DFT results

* rock-salt AgCl (Fm-3m), +1.5% uniaxial strain along [110]: PBEsol+D3 mean electron mass 0.25 m_e; vs lab value: unstrained AgCl (Fm-3m): electron mass 0.3988 m_e (cyclotron resonance)
* ZrLi4CO6 (C2, #5): MACE-MPA-0 (machine-learned potential) volume 12 Å³/atom
* GaB3N2As2 (Pmm2, #25): DFT (LDA) calculated band gap 0.2 eV
* KLaHf2O6 (I-42m), +3% uniaxial strain along [001]: vdW-DF calculated smallest direct gap 3.767 eV
* RuScGe (P-62m, #189), biaxial ε∥ = -1.2%, (0001) plane: DFT (LDA) volume 15 Å³/atom
* Sn3Ge3N8 (C2, #5), +1% [100] uniaxial strain, lateral dimensions fixed: GLLB-SC calculated band gap 1.6 eV
* LuLaO3 (P3m1, #156): SevenNet-l3i5 (machine-learned potential) (remark: without LO-TO splitting) top optical phonon 508 cm-1
* SnCoFeMn (F-43m, #216), uniaxial strain ε = -1.5% along [110]: DFT-PBEsol density 9.467 g/cm³, mean distance to the nearest neighbour 2.529 Å, shortest distance from Mn to its first shell of neighbours 2.526 Å, longest distance from Mn to its first shell of neighbours 2.559 Å, mean transverse strain 0.504 %
* HfSiO4 (F-43m, #216), biaxial ε∥ = -0.75%, (001) plane: GLLB-SC calculated band gap 9.5 eV; vs lab value: unstrained HfSiO4 (amorphous): band gap 6.0 eV
* Au4In7Bi (Amm2), +2.4% biaxial strain in the (100) plane: DFT-PBE density of states within about 0.4 eV of the Fermi level 0.371 states/eV per atom, mean in-plane stress, positive in tension 1.531 GPa
* MoSSe (P-3m1, #164), biaxial ε∥ = -3%, (0001) plane: MACE-MPA-0+D3(BJ) (machine-learned potential) lowest optical phonon at the zone centre (negative if imaginary) 17.85 cm⁻¹
* Ta2O5 (Pmm2): mBJ calculated smallest direct gap 3.983 eV; vs lab value: Ta2O5 (Amm2): band gap 4.0 eV (powder, diffuse reflectance)
* Al3In2N5 (R3m, #160), biaxial ε∥ = +2%, (0001) plane: PET-MAD-S 1.6+D3(BJ) (machine-learned potential) volume 13 Å³/atom
* Na4CuPdF8 (P-1), -1.2% biaxial strain in the (001) plane: DFT-PBEsol calculated band gap 0.3 eV
* BaTeSe (Fmmm): HSE06@PBE calculated smallest direct gap 1.856 eV
* ZnNaHCl2 (Pmmm, #47), at p = 15 GPa: DFT-PBE volume 14 Å³/atom